Calculated properties

* MoSeTe in P63mc, at 2 GPa: GW (G₀W₀@LDA) (remark: doubtful) calculated min. direct gap 1.415 eV
* Ga3PAs2 in No. 156, +1% (0001) biaxial strain: GW (G₀W₀@PBEsol) calculated min. direct gap 1.039 eV
* TiSn3O8 in No. 71: DFT (LDA) calculated min. direct gap 1.388 eV
* ordered Sc0.125Ga0.5Al0.375N in No. 6, -3% uniaxial strain parallel to [100]: PBE0 calculated min. direct gap 4.586 eV
* PbGeHf2O6 in No. 123: PBE0@PBE calculated min. direct gap 3.869 eV
* B3Sb2As in No. 44, +1.5% (001) biaxial strain: DFT (LDA) calculated min. direct gap 1.170 eV
* ordered Ba0.5Sr0.5ZrO3 in No. 25: DFT-PBEsol calculated min. direct gap 3.463 eV
* tetragonal perovskite strontium hafnate: RPBE calculated min. direct gap 4.067 eV [experimental value: SrHfO3 (Pnma): band gap = 6.1 eV (film, spectroscopic ellipsometry)]
* ordered MoSe1.5Te0.5 in No. 156, -2% (0001) biaxial strain: GW (G₀W₀@PBE) (remark: doubtful) calculated min. direct gap 1.297 eV [experimental value: MoSe1.5Te0.5 (alloy, P63/mmc): optical gap = 1.42 eV (1 layer, photoluminescence peak)]
* CsPbCl2Br perovskite in No. 123, -1% uniaxial strain parallel to [100]: revPBE calculated min. direct gap 1.712 eV [experimental value: unstrained CsPbCl2Br (alloy, Pnma): band gap = 2.88 eV]
* BeSO4 in I-4, -3% uniaxial strain along [110]: HSE06+D3(BJ) calculated min. direct gap 9.289 eV
* CdPbSSe in No. 160: DFT-PBE calculated min. direct gap 1.612 eV
* ordered Ga0.75Al0.25As in No. 38, +4.5% shear, axes [100] and [010]: hybrid DFT (HSE06) calculated min. direct gap 1.224 eV [experimental value: Ga0.75Al0.25As (alloy, F-43m): band gap = 1.81 eV (film, 300 K, direct, reflectivity)]
* GaN (gallium nitride), (0001)-plane biaxial strain: +1.5%, cell clamped out of plane: vdW-DF2 calculated min. direct gap 1.027 eV [experimental value: unstrained GaN (P63mc): band gap = 3.3 eV (298 K)]
* K2NaBiF6 in No. 123: HSE06@PBE calculated min. direct gap 4.501 eV
* InGa2Al3As6 in No. 157: r²SCAN+D3(BJ) calculated min. direct gap 1.347 eV